| crystal | space group | system | theory | remark | result | experimental value |
|---|---|---|---|---|---|---|
| YScInN$_{3}$ | #156 | +3% shear strain between [11-20] and [1-100] | vdW-DF2 | - | effective mass of electrons 0.50 m₀ | - |
| SiS2 | - | sheet | revPBE+D3(BJ) | - | theoretical E$_{g}$^dir 2.219 eV | - |
| hcp elemental tin | - | at 1.5 GPa | SevenNet-0 (machine-learned potential) | without LO-TO splitting | highest optical phonon frequency at Γ 67 cm^-1 | Sn (β-Sn, I41/amd) at ambient pressure: highest zone-centre phonon 132.5 cm⁻¹ (Γ5 mode, neutron scattering) |
| In$_{5}$N$_{2}$P$_{3}$ | #8 | -3% biaxial strain in the (11-20) plane | DFT-r2SCAN | - | DOS within ~0.2 eV of E$_{F}$ 0.053 states/eV per atom; elastic strain energy 18.99 meV atom⁻¹; average in-plane normal stress (+ tensile, − compressive) -4.868 GPa | - |
| zinc(II) fluoride (ZnF$_{2}$) | #225 | at 2.5 GPa | DFT-PBEsol | - | volume per atom 10.2 Å³/atom | ZnF2 (P42/mnm) at ambient pressure: volume 11.55 Å³/atom (diffraction) |
| GeBi$_{2}$Se$_{2}$Te$_{2}$ | #44 | - | DFT-HSE06 | - | theoretical E$_{g}$ 0.33 eV | - |
| GeSb$_{2}$Se$_{2}$Te$_{2}$ | - | atomically thin sheet, +2.25% uniaxial strain along a shortest lattice vector, other dimensions held | WC | doubtful | E$_{vac}$ − E$_{VBM}$ 5.85 eV | - |
| ordered Hf$_{0.5}$Zr$_{0.5}$O$_{2}$ | #65 | -1.6% uniaxial strain along [001] | DFT-PBEsol | without LO-TO splitting | highest optical phonon frequency at Γ 787 cm^-1 | - |
| ordered CdSe$_{0.25}$Te$_{0.75}$ | #8 | - | DFT-PBEsol | - | energy relative to the Pm phase 0.39 meV atom⁻¹ | - |
| Nb2Zr2N3 | I4/mmm | +3.6% uniaxial strain along [110] | DFT (LDA) | - | theoretical E$_{g}$ 0.00 eV | - |
| Hg3S2Te | P3m1 | - | vdW-DF | - | volume per atom 32.3 Å³/atom | - |
| hcp indium metal | #194 | - | DFT-r2SCAN | doubtful: it includes the strain energy of another functional's geometry | energy relative to the R$\bar{3}$m phase 14.60 meV atom⁻¹ | - |